First-principles data

Calculations on NaBr (Fm-3m) (on the lattice of NaCl) with DFT (r2SCAN) yield a nearest-neighbor distance averaged over all atoms of 2.797 angstrom and an average Br-site bond length (6 nearest neighbors) of 2.797 angstrom.
With DFT-PBEsol, we obtain for hexagonal WC (P-6m2) (at 12 GPa) an average volume per atom of 10.0 Å³ per atom. When WC (P-6m2) at ambient pressure is measured, the volume is 10.38 Å³/atom (diffraction).
Calculations on Ca2FeNbO6 (P4/mmm) with DFT-PBE yield a unit-cell parameter a of 3.917 angstrom, a unit-cell parameter c of 7.895 angstrom, a mass density of 4.454 g/cm^3 and a nearest-neighbor distance averaged over all atoms of 2.080 angstrom.
Calculations on Cs2CaSnBr6 (P4/mmm, tetragonal) (at 2 GPa) with DFT-PBE yield an average volume per atom of 36.7 Å³ per atom.
Calculations on Na2TaNbO6 (P4/mmm) with SevenNet-0 (machine-learned potential) (remark: without LO-TO splitting) yield a highest optical phonon frequency at Γ of 842 cm⁻¹.
With DFT (LDA), we obtain for Ga3PAs2 (P3m1) a calculated Eg^dir of 0.828 eV.
With DFT-PBE, we obtain for Fe6CoPt (P4/mmm, tetragonal) ([110] axis strained uniaxially by -2%) an average volume per atom of 12.3 Å³ per atom.
Calculations on TaTiC2 (P4/mmm) (+0.8% uniaxial strain along [100]) with PET-OMat-S (machine-learned potential) yield an energy difference ΔE with respect to the unstrained lattice of 0.903 meV per atom and a longitudinal stress in uniaxial tension (+) or compression (−) of 3.408 GPa.
Calculations on Fe3Si (Fm-3m) with RPBE+SOC yield a magnetic moment per atom of 1.26 Bohr magnetons per atom. Measurements on Fe3Si (Fm-3m) find a saturation moment per atom of 1.2 μB (DO3, extrapolated to 0 K).
With DFT (r2SCAN), we obtain for Ta2WMoP4 (Pm, monoclinic) a near-Fermi-level density of states (DOS, window half-width ≈ 0.2 eV) of 0.447 states/eV per atom.
Calculations on CdMg3S2Se2 (P3m1, trigonal) with DFT-PBE yield an average volume per atom of 25.6 Å³ per atom.
Calculations on monoclinic WO3 (P21/c) with HSE06@PBE yield a calculated Eg^dir of 3.352 eV. Experiment gives it a smallest direct gap of 3.5 eV (direct optical gap, photoelectrochemical).
With DFT (r2SCAN), we obtain for BaAl2TiO6 (R32, rhombohedral) a directional harmonic mean hole mass ⟨1/mh*⟩⁻¹ of 1.004 m₀.
Calculations on CaPbZr2O6 (Pmm2, orthorhombic) with r2SCAN+rVV10 (remark: doubtful) yield a directional harmonic mean hole mass ⟨1/mh*⟩⁻¹ of 2.310 m₀.
Calculations on ZrMoN2 (P-6m2) (+1% uniaxial strain along [1-100], other dimensions held) with PET-OMAD-S (machine-learned potential) yield an energy difference ΔE with respect to the unstrained lattice of 1.343 meV per atom and a longitudinal stress in uniaxial tension (+) or compression (−) of 4.022 GPa.
Calculations on Li6ZnO4 (P4_2/nmc, tetragonal) (under biaxial strain of +1% in the (001) plane) with PET-OMAD-S (machine-learned potential) yield an average volume per atom of 9.0 Å³ per atom.